First-principles data

According to r²SCAN+rVV10, platinum monoboride [P-6m2] has a ρ_calc of 14.79 g/cm³, an energy relative to competing phases of 289 meV atom⁻¹, a cohesive energy of 6.12 eV atom⁻¹ and an electronic density of states at the Fermi level N(EF) of 0.31 per eV per atom. As measured, PtB (hexagonal, P63/mmc) has a density of 17.25 g/cm³ (theoretical density from lattice).

According to VASP (PBEsol), silicon–germanium with 30% germanium content, grown at 900 °C and doped with gallium to 10^20 atoms/cm³ has a log10 hole carrier concentration (cm-3) of 20.00, an acceptor ionisation energy of 0.0277 eV, a log₁₀(solubility/cm⁻³) of 20.42 and a thermodynamic supersaturation of -0.164 eV.

At the r²SCAN+rVV10 level, cesium magnesium chloride [R-3m] shows a net spin moment of 0.0 μ_B/atom.

At the r2SCAN meta-GGA level, Ba3Y4O9 [R3] shows a cell volume per atom of 17 Å³ per atom.

At the r2SCAN meta-GGA level, BaNb2O3(PO4)2 [R-3c] shows a computed minimum vertical gap between the valence and conduction bands of 3.12 eV. As measured, BaNb2O3(PO4)2 (R-3m) has a band gap of 3.55 eV (powder, UV/Vis spectroscopy).

According to r2SCAN meta-GGA, the (101) surface of Hf2Ir [I4/mcm] has a work function φ of 4.0 eV.

According to VASP (PBEsol), Si, doped with 10^20.63 cm⁻³ B, grown at 1200 °C has a log10 hole carrier concentration (cm-3) of 20.63, an acceptor ionisation energy of 0.0263 eV, a log₁₀(solubility/cm⁻³) of 20.22 and a thermodynamic supersaturation of 0.194 eV.

At the r2SCAN meta-GGA level, Nb2CAs MAX phase [P63/mmc] shows a cell volume per atom of 14 Å³ per atom.

At the r²SCAN+rVV10 level, ordered Ta0.5Nb0.5ON [P-1] shows a ρ_calc of 8.70 g/cm³, an energy relative to competing phases of 0 meV atom⁻¹ and a cohesive energy of 7.22 eV atom⁻¹.

At the r²SCAN+rVV10 level, zircon-type calcium chromate shows a ρ_calc of 3.22 g/cm³, an energy relative to competing phases of -167 meV atom⁻¹ and a cohesive energy of 5.46 eV atom⁻¹. Measurements on it find a density of 3.22 g/cm³ (293 K).

According to vdW-DF3-opt2, lead metagermanate [R-3] has a heat of formation of -1.6 eV atom⁻¹.

According to r2SCAN meta-GGA, the CaLaSi2(001) surface [Pmmn] has a work function φ of 1.9 eV.